DFT results

## MoAs2 in Cmc21
r²SCAN+D3(BJ) results
volume: 17 Å³ per atom
measured: MoAs2 (C2): volume = 16.77 Å³/atom (diffraction)

## RbAlS2 in Ama2
r2SCAN results
volume: 32 Å³ per atom

## ordered ZnTe0.5Se0.5 in I-42d
HSE06 results
volume: 26 Å³ per atom

## La2Y2GePTe2 in Cmm2, 2/2 SL
r2SCAN results
volume: 29 Å³ per atom

## ScCoZn in Imma
PBEsol results
volume: 14 Å³ per atom

## Ag-Rh-Co compound AgRhCo in Pmm2
PET-OMat-S (machine-learned potential) results
volume: 15 Å³ per atom

## Ag-Cu-Ni compound Ag2CuNi in Cmmm, 1/1 SL
PBEsol results
volume: 14 Å³ per atom

## Zr3SiB in Cmcm
PBEsol results
volume: 17 Å³ per atom

## Ag-Pd-Sn compound Ag5Pd5Sn2 in Pmma, 2/2 SL
PBEsol results
volume: 16 Å³ per atom

## ordered Zr0.5Ti0.5PtSi2 in C2/m, 2/2 SL
r2SCAN results
volume: 16 Å³ per atom

## PtRhIn4 in P4/mmm, 1 + 1 superlattice
r2SCAN results
volume: 22 Å³ per atom

## TaVMo2Mn2Ge2 in P-4m2, 2/2 SL
PET-OMat-S (machine-learned potential) results
volume: 14 Å³ per atom

## Fe3CoAl2In2 in P4mm, 2 + 2 superlattice
PBEsol results
volume: 13 Å³ per atom

## CoRu2Sb in P4/mmm
PET-OMat-S (machine-learned potential) results
remark: not the ground state
volume: 15 Å³ per atom

## V4MoWMnFe in Pm, 2/2 SL
SevenNet-0 (machine-learned potential) results
volume: 13 Å³ per atom

## Rb2InGaAs2H2 in P3m1, 2 + 2 superlattice
PBEsol results
volume: 24 Å³ per atom